At the OFR2 level, a (110)-oriented surface of SrAu2Ge2 (P4/nmm) (film 8.9 angstroms in thickness) shows an average DOS within approximately ±0.2 eV of the Fermi level of 0.464 states/eV per atom. According to MACE-MPA-0 (machine-learned potential), SrCaWO5 (P1) has a transverse acoustic velocity v_T in polycrystalline form of 2.064 km/s and a Debye temperature from elastic constants of 271.0 K. According to r2SCAN+SOC, Zr2S3 (R-3) has an average DOS within approximately ±0.4 eV of the Fermi level of 0.419 states/eV per atom. According to PBEsol, a (11-20)-oriented surface of Mg2Zn3S2Te3 (R3m) (film 4.2 angstroms in thickness) has an ionization energy of 5.8 eV. At the LDA level, Ag3AsS4 (Pmn21) shows a calculated largest energy gap near the Fermi level of 0.770 eV and a calculated energy separation between the highest filled and lowest empty states of 0.116 eV. As measured, undoped AgGaS2 (chalcopyrite, I-42d) has a band gap of 2.73 eV (300 K). According to CAM-B3LYP, an In-for-Ga substitution in chalcopyrite silver gallium sulfide (I-42d) (6.25% In doping) has a calculated largest energy gap near the Fermi level of 4.957 eV and a calculated energy separation between the highest filled and lowest empty states of 4.957 eV. At the PBEsol level, the (101) surface of V3Mo2Rh (P4/mmm) (5.7 Å film) shows a work function Φ of 3.9 eV. According to PET-OMAD-S (machine-learned potential), Cd3Zn3S2Te4 (Pm) has an arithmetic mean of the Voigt and Reuss shear moduli of 18.47 GPa, a Young's modulus E in the Hill approximation of 49.18 GPa, a maximum zone-centre vibrational frequency of the computational cell of 295.4 cm⁻¹, a ν_VRH of 0.331, an aggregate compressional wave velocity V_P of 3.635 km/s and a transverse acoustic velocity v_T in polycrystalline form of 1.827 km/s. According to HSE06, neutral interstitial Hg in CdHgZn3Te5 (Cm) (30-atom host supercell) has a max. displacement of host atoms of 0.377 angstrom. According to OFR2, KMgSbCl6 (P312) (remark: doubtful) has a directional harmonic mean hole mass ⟨1/m_h*⟩⁻¹ of 5.408 m0. At the HSE12s level, a (11-20)-oriented surface of InSbO3 (R3m) (film 11.9 angstroms in thickness) (remark: doubtful: the cells may differ in a second way, such as a distortion that only some of them made, so their differences needn't come from the stated change) shows a calculated direct band gap of 4.351 eV. At the PBEsol level, a neutral missing W atom in D019 WIr3 (24-atom host supercell) shows an average DOS within approximately ±0.4 eV of the Fermi level of 0.560 states/eV per atom. According to HLE16, a Si-for-Al substitution (site 4 of 6) in ScAl3N4 (P3m1) (1-in-18 replacement) has a net spin magnetisation per cell of 1.003 μB and a largest local spin magnetic moment μ_spin of 0.171 μB. At the OFR2 level, TiMoCN (P-3m1) shows an average DOS within approximately ±0.4 eV of the Fermi level of 0.507 states/eV per atom. At the HISS level, a sheet of HfNAt shows an ionization energy of 5.9 eV. At the r2SCAN+SOC level, a (001)-oriented surface of cubic dizirconium carbide (film 7.0 angstroms in thickness) shows a calculated band gap E_g of 0.0 eV. According to HSE06, a (11-20)-oriented surface of LaIrAl2 (R3m) (film 10.9 angstroms in thickness) has a work function Φ of 3.8 eV. According to r2SCAN, Cd substituting for Sc in Sc3TiN4 (Pm-3m) (16.7% Cd) has an average DOS within approximately ±0.4 eV of the Fermi level of 0.169 states/eV per atom. At the LDA level, Zr4AsSeS4 (Cm) (remark: doubtful: it includes the strain energy of another functional's geometry) shows an energy of mixing ΔE_mix (reference states: Zr4AsSe5 and Zr4AsS5, both in space group C2/m) of -8.552 meV per atom. As measured, Sr2CaMoO6 (P21/c) has an optical gap of 2.7 eV (at room temperature, from the onset of optical absorption). According to RS-DDH, Sr2CaMoO6 (P21/c) has a calculated largest energy gap near the Fermi level of 4.414 eV and a calculated energy separation between the highest filled and lowest empty states of 4.414 eV. According to PBEsol, a Na-for-Cs substitution in cesium potassium antimonide (CsK2Sb) (Fm-3m) (1-in-8 replacement) has an energy of substitution of 0.5 eV. At the HSE06 level, a Bi-for-Te substitution (next to 1 Be and 3 Zn) in Be2HgZnTe4 (P3m1) (1-in-16 replacement) (remark: doubtful: it includes the strain energy of another functional's geometry) shows an energy of substitution of 2.1 eV. According to r2SCAN, Pt3Ni2Al (Cmmm) (remark: doubtful; without LO-TO splitting) has a highest phonon wavenumber at q = 0 (without LO–TO splitting) of 333 cm⁻¹. As measured, AgCNS (C2/c) has a band gap of 3.4 eV (powder, nanostructure, diffuse reflectance). At the HISS level, orthorhombic AgCNS (Pnnm) shows a calculated largest energy gap near the Fermi level of 3.956 eV and a calculated energy separation between the highest filled and lowest empty states of 3.956 eV. According to PBEsol, a neutral Hf vacancy (next to 12 Fe, 1 Hf and 3 Mo) in Hf3MoFe8 (Cm) (36-atom cell) has an avg. 1NN radial relaxation around the defect (+ outward, − inward) of -0.074 angstrom and a max. displacement of host atoms of 0.265 angstrom. At the r2SCAN+rVV10 level, neutral antisite S on the Pb sublattice in PbN2S2 (P212121) (40-atom host supercell) shows a calculated largest energy gap near the Fermi level of 0.647 eV and a calculated energy separation between the highest filled and lowest empty states of 0.647 eV. At the PBEsol level, NiAs-type PtSn (P63/mmc) shows an average DOS within approximately ±0.4 eV of the Fermi level of 0.341 states/eV per atom. At the HSE06+D3 level, a two-dimensional crystal of Hf2SSe3 (Pmn21) (3 layers thick) (remark: doubtful) shows a CBM depth below vacuum of 4.9 eV. According to PBEsol, the (110) surface of NbCo4Al5 (P4/mmm) (8.0 Å film) has an average DOS within approximately ±0.2 eV of the Fermi level of 0.704 states/eV per atom. According to PBEsol, a neutral Cs vacancy in Cs2MoBr6 (Fm-3m) (36-atom cell, from the pure elements) has a ΔE_f of 3.8 eV. At the ωB97X level, a Br-for-Cl substitution (site 1 of 2) in CaHCl2 (P-1) (1-in-20 replacement) shows a calculated largest energy gap near the Fermi level of 11.84 eV and a calculated energy separation between the highest filled and lowest empty states of 11.84 eV. According to rVV10, a Nb-for-Ta substitution in tantalum disulfide (TaS2) (R-3m) (1-in-8 replacement) has an average DOS within approximately ±0.4 eV of the Fermi level of 0.487 states/eV per atom.